| Crystal | System | Functional | Remark | top zone-centre optical mode [cm^-1] | experiment |
|---|---|---|---|---|---|
| 2H-silicon | +3% shear strain between [1-100] and [0001] | HSE06 | without LO-TO splitting | 524 | unstrained Si (4-layer polytype, P63/mmc): highest zone-centre phonon = 516 cm⁻¹ (powder, Raman at room temperature) |